[HSE] Cu2CdSnS2Se2 (C2, no. 5): computed bandgap energy = 0.98 eV
[r²SCAN] CeSH (P63/mmc), on the lattice of CeSeH: computed bandgap energy = 0.15 eV
[HSE] LaCuIn (P63/mmc, no. 194): computed bandgap energy = 0.00 eV
[GGA-PBEsol] Sr2RuAgN (P4/mmm, no. 123): computed bandgap energy = 0.00 eV
[HSE] Si4Se5SO2 (C2, no. 5): computed bandgap energy = 3.54 eV
[r2SCAN+D3(BJ)] ordered In0.25Al0.75Sb (P3m1, no. 156), biaxial ε∥ = +1%, (11-20) plane: computed bandgap energy = 0.94 eV
[r²SCAN] Na2SnSTe2 (P3m1, no. 156), keeping the Ag2SnSTe2 lattice: computed bandgap energy = 0.00 eV
[WC] TiSi2-type RuAl2, -3% equibiaxial strain in (001), other strain components zero: computed bandgap energy = 0.00 eV [experimental value: unstrained RuAl2 (Fddd): band gap = 0.3 eV (polycrystal, 95% dense, Arrhenius fit of resistivity above 500 K)]
[PBEsol+DMFT] La3FeSn (P4mm, no. 99): computed bandgap energy = 0.00 eV
[HSE] MgSeO4 (I-4, no. 82), biaxial ε∥ = +1.5%, (001) plane: computed bandgap energy = 6.29 eV
[optPBE-vdW] NaN3 (R-3m, no. 166), initial symmetry R-3m: computed bandgap energy = 3.96 eV
[optB88-vdW] Sr2NCl (R-3m, no. 166): computed bandgap energy = 1.92 eV